Calculated properties

crystal	space group	system	expt.	method	atomic volume [Å³/atom]
NaLi2F3	Immm	at 4.5 GPa	-	DFT-PBE	9.5
NaLiMo2O4	C2/m	+1.6% biaxial strain in the (100) plane	-	DFT-PBEsol	10.0
cubic SrTaO3	-	-	-	DFT-PBE	13.4
In2GaTe2Se	Immm	-1.5% uniaxial strain along [010]	-	PET-MAD-S 1.6 (machine-learned potential)	26.8
In2V2O3S3	C2	spins alternating (010) planes	-	DFT-PBE	17.0
CrSi2	P6_422	-1.5% biaxial strain in the (0001) plane	unstrained CrSi2 (P6422): volume = 12.02 Å³/atom (diffraction)	DFT (r2SCAN)	11.3
Au3Zn	Pm-3m	-	Au3Zn (Cmce): volume = 16.26 Å³/atom (diffraction)	WC	16.6
MnFe2CoNi8	Pmmm	-	-	WC	10.7
NaFeO2	C2/m	-	NaFeO2 (Pna21): volume = 13.60 Å³/atom (diffraction)	SevenNet-l3i5 (machine-learned potential)	11.0
Hf3ZrN2	Amm2	-	-	PET-OMat-S (machine-learned potential)	15.7
calcite-type MnCO3	-	-	volume = 10.29 Å³/atom (295 K, diffraction)	DFT-PBE	10.5
La2ScAlO6	I4/m	+2% biaxial strain in the (001) plane	-	MACE-MPA-0 (machine-learned potential)	12.5
Al2B4N3P3	Amm2	-	-	r2SCAN+rVV10	14.0
GaBAsSb	R3m	-	-	PET-OMAD-S (machine-learned potential)	20.2
NiAs-type NiBi	P63/mmc	-	-	MACE-MPA-0 (machine-learned potential)	19.9
marcasite-type RuAs2	-	at 4 GPa	RuAs2 (Pnnm) at ambient pressure: volume = 16.61 Å³/atom (diffraction)	DFT-PBE	16.9
HfO2	P42/nmc	at 2 GPa	HfO2 (P21/c) at ambient pressure: volume = 11.53 Å³/atom (diffraction)	TPSS	10.9
L12 AuAg3	-	-	-	AM05	16.7
TeO3	R-3c	-	volume = 11.35 Å³/atom (diffraction)	PBE+D3(BJ)	12.3
TiTaSiGe	Pmmm	-2% biaxial strain in the (010) plane	-	WC	15.2
Pb6CdZnSe8	P2/m	-	-	MACE-MPA-0 (machine-learned potential)	28.4
In3AlN4	C2/m	-	-	PET-MAD-S 1.6+D3(BJ) (machine-learned potential)	11.4
cubic RuTe2	-	-	volume = 21.75 Å³/atom (diffraction)	DFT-PBEsol	21.8
Pt2Al9	P2_1/c	-	-	PET-OMat-S (machine-learned potential)	16.7